DFT results

Within r2SCAN, SiTi₃ in P4₂/n, tetragonal is found to have a largest atomic magnetic moment of 0.60 μB, a net magnetization of 0.00 T, an abs((N_↑ − N_↓)/(N_↑ + N_↓)) at EF of 0.00 % and an E(lowest non-FM order) − E(FM) of -19 meV per magnetic atom.
AlCo₂Sc₃ in Fd3̄m, cubic was studied in r2SCAN, where its largest atomic magnetic moment equals 1.23 μB, its net magnetization equals 0.00 T, its abs((N_↑ − N_↓)/(N_↑ + N_↓)) at EF equals 0.00 % and its E(lowest non-FM order) − E(FM) equals -21 meV per magnetic atom.
BBeCo₂ in P6̄m2, hexagonal was studied in r2SCAN, where its largest atomic magnetic moment equals 0.95 μB, its net magnetization equals 0.56 T, its abs((N_↑ − N_↓)/(N_↑ + N_↓)) at EF equals 7 % and its E(lowest non-FM order) − E(FM) equals 14 meV per magnetic atom.
Rh2FeAl in Fm-3m was studied in r2SCAN, where its largest atomic magnetic moment equals 3.44 μB, its net magnetization equals 0.99 T, its abs((N_↑ − N_↓)/(N_↑ + N_↓)) at EF equals 77 % and its E(lowest non-FM order) − E(FM) equals 117 meV per magnetic atom.
Within r2SCAN, Ba3NiO5 in I4/mcm is found to have a largest atomic magnetic moment of 1.93 μB, a net magnetization of 0.30 T, an abs((N_↑ − N_↓)/(N_↑ + N_↓)) at EF of 100 % and an E(lowest non-FM order) − E(FM) of 7 meV per magnetic atom.
B₂Fe₃Mn in Fdd2, orthorhombic was studied in r2SCAN, where its largest atomic magnetic moment equals 2.63 μB, its net magnetization equals 2.02 T, its abs((N_↑ − N_↓)/(N_↑ + N_↓)) at EF equals 16 % and its E(lowest non-FM order) − E(FM) equals 144 meV per magnetic atom.
Within r2SCAN, Ni9Ge in Amm2 is found to have a largest atomic magnetic moment of 0.78 μB, a net magnetization of 0.55 T, an abs((N_↑ − N_↓)/(N_↑ + N_↓)) at EF of 73 % and an E(lowest non-FM order) − E(FM) of 46 meV per magnetic atom.
Within r2SCAN, La₂PuTh₂ in R3̄m, rhombohedral is found to have a largest atomic magnetic moment of 5.92 μB, a net magnetization of 0.47 T, an abs((N_↑ − N_↓)/(N_↑ + N_↓)) at EF of 28 % and an E(lowest non-FM order) − E(FM) of 45 meV per magnetic atom.
Within r2SCAN+rVV10, FeMgNiSe₄Sn in Pma2, orthorhombic (remark: the magnetic order is undecided) is found to have a largest atomic magnetic moment of 3.11 μB, a net magnetization of 0.03 T, an abs((N_↑ − N_↓)/(N_↑ + N_↓)) at EF of 62 % and an E(lowest non-FM order) − E(FM) of -44 meV per magnetic atom.
AcFe₂Ge₂ in I4/mmm, tetragonal was studied in r2SCAN, where its largest atomic magnetic moment equals 2.74 μB, its net magnetization equals 0.00 T, its abs((N_↑ − N_↓)/(N_↑ + N_↓)) at EF equals 0.00 % and its E(lowest non-FM order) − E(FM) equals -41 meV per magnetic atom.
F₈NbNi in P2₁, monoclinic was studied in r2SCAN+U+rVV10 (remark: the magnetic order is undecided), where its largest atomic magnetic moment equals 0.97 μB, its net magnetization equals 0.09 T and its E(lowest non-FM order) − E(FM) equals 0.0 meV per magnetic atom.
Mn2Co in Imma was studied in r2SCAN, where its largest atomic magnetic moment equals 3.42 μB, its net magnetization equals 1.53 T, its abs((N_↑ − N_↓)/(N_↑ + N_↓)) at EF equals 32 % and its E(lowest non-FM order) − E(FM) equals -160 meV per magnetic atom.
Within r2SCAN, CuPt2ScO6 in Cmmm (remark: the magnetic order is undecided) is found to have a largest atomic magnetic moment of 0.49 μB, a net magnetization of 0.00 T, an abs((N_↑ − N_↓)/(N_↑ + N_↓)) at EF of 0.00 % and an E(lowest non-FM order) − E(FM) of -2 meV per magnetic atom.
CuO in Pm-3m was studied in r2SCAN+U, where its largest atomic magnetic moment equals 0.51 μB, its net magnetization equals 0.00 T, its abs((N_↑ − N_↓)/(N_↑ + N_↓)) at EF equals 0.00 % and its E(lowest non-FM order) − E(FM) equals -107 meV per magnetic atom. In experiments on CuO (monoclinic tenorite, AF1 collinear AFM phase, C2/c), the ordered moment is 0.68 μB (for Cu, neutron diffraction).
Within r2SCAN+U+rVV10, I₁₁Mn₂Rb₇ in Pc, monoclinic (remark: the magnetic order is undecided) is found to have a largest atomic magnetic moment of 4.66 μB, a net magnetization of 0.00 T and an E(lowest non-FM order) − E(FM) of 0.0 meV per magnetic atom.
ferrosilite (FeO₃Si) in Pbca, orthorhombic was studied in r2SCAN+U, where its largest atomic magnetic moment equals 3.48 μB, its net magnetization equals 0.00 T and its E(lowest non-FM order) − E(FM) equals -2 meV per magnetic atom.
BaCrRuH6 in Cc was studied in r2SCANh, where its largest atomic magnetic moment equals 2.80 μB, its net magnetization equals 0.00 T and its E(lowest non-FM order) − E(FM) equals -33 meV per magnetic atom.
O₇OsSb₂ in P2₁/c, monoclinic was studied in r2SCAN+rVV10, where its largest atomic magnetic moment equals 0.65 μB, its net magnetization equals 0.00 T, its abs((N_↑ − N_↓)/(N_↑ + N_↓)) at EF equals 0.00 % and its E(lowest non-FM order) − E(FM) equals -28 meV per magnetic atom.
Within r2SCAN+rVV10, Cr₂S₅Y₂ in Pbam, orthorhombic (remark: the magnetic order is undecided) is found to have a largest atomic magnetic moment of 3.47 μB, a net magnetization of 0.00 T, an abs((N_↑ − N_↓)/(N_↑ + N_↓)) at EF of 0.00 % and an E(lowest non-FM order) − E(FM) of -1 meV per magnetic atom.
PbFe4TeO9 in Pmc21 was studied in r2SCAN, where its largest atomic magnetic moment equals 3.75 μB, its net magnetization equals 0.00 T and its E(lowest non-FM order) − E(FM) equals -274 meV per magnetic atom.
Within r2SCAN+rVV10, HfMnSc₂Se₆ in I4₁/amd, tetragonal is found to have a largest atomic magnetic moment of 4.22 μB, a net magnetization of 0.00 T and an E(lowest non-FM order) − E(FM) of -6 meV per magnetic atom.
Within r2SCAN+rVV10, Fe₄Se₅V in C222₁, orthorhombic is found to have a largest atomic magnetic moment of 3.29 μB, a net magnetization of 0.00 T and an E(lowest non-FM order) − E(FM) of -146 meV per magnetic atom.
YZn2MoO6 in Pca21 was studied in r2SCAN (remark: the magnetic order is undecided), where its largest atomic magnetic moment equals 0.45 μB, its net magnetization equals 0.09 T and its E(lowest non-FM order) − E(FM) equals 0.0 meV per magnetic atom.
Within r2SCAN, CrInS₂ in P6₃/mmc, hexagonal (remark: the magnetic order is undecided) is found to have a largest atomic magnetic moment of 2.82 μB, a net magnetization of 0.44 T, an abs((N_↑ − N_↓)/(N_↑ + N_↓)) at EF of 80 % and an E(lowest non-FM order) − E(FM) of 6 meV per magnetic atom.